formula, space group, system, theory, remark, result, measured
KAsF6, R-3m, "(11-20) surface, 7.5 Å film", r2SCAN+D3(BJ)-ATM, -, VBM depth below vacuum 10.08 eV, -
wurtzite mercury(II) selenide, No. 186, -, mBEEF, -, V/N 29.6 Å³ per atom, HgSe (F-43m): volume = 27.98 Å³/atom (diffraction)
(101) Na4SnSe4 surface, No. 114, 10.8 Å film, DFT-HSE06, -, E_vac − E_CBM 2.59 eV, -
Sr3TiAl2O9, No. 164, "neutral V_Sr center (site 1 of 2), 45-atom cell", DFT-PBEsol, -, density of states N(E) averaged over approximately E_F ± 0.4 eV 0.685 states/eV per atom, -
(010) Pb2SeTe surface, No. 31, 12.6 Å film, HSEsol, "doubtful: the cells may differ in a second way, such as a distortion that only some of them made, so their differences needn't come from the stated change", computed band-gap energy 1.03 eV, "bulk PbSe0.5Te0.5 (alloy, Fm-3m): band gap = 0.3 eV (300 K, optical gap)"
Sc6Zn5Sn, Cmmm, -, DFT-HSE06, -, computed band-gap energy 0.00 eV, -
Ti3WIr2, -, "(110) film, about 9 Å thick ({110} on the underlying cubic axes)", DFT-PBEsol, -, density of states N(E) averaged over approximately E_F ± 0.2 eV 0.919 states/eV per atom, -
Cu3Au-type PtCu3, -, "W_Pt center, 1 in 8", AM05, "doubtful: the average over energy may be far from the value at the Fermi level itself, and can even change the other way", density of states N(E) averaged over approximately E_F ± 0.4 eV 0.494 states/eV per atom, -
Mg4YPt2, No. 136, "neutral B_i center, 28-atom cell, from the pure elements", r2SCAN+SOC, doubtful: it includes the strain energy of another functional's geometry, formation energy 0.86 eV, -
(001) gamma-manganese(IV) oxide surface, No. 12, 19.6 Å film, DFT-PBEsol, not the ground state, VBM depth below vacuum 6.68 eV, -
La2TiIr4Ge3, P-4m2, "neutral H interstitial, 30-atom cell", AM05, -, density of states N(E) averaged over approximately E_F ± 0.4 eV 0.662 states/eV per atom, -
(010) Zr5NbC6 surface, No. 12, 14.7 Å film, optPBE-vdW, doubtful: it includes the strain energy of another functional's geometry, E_surf 3.29 J m⁻², -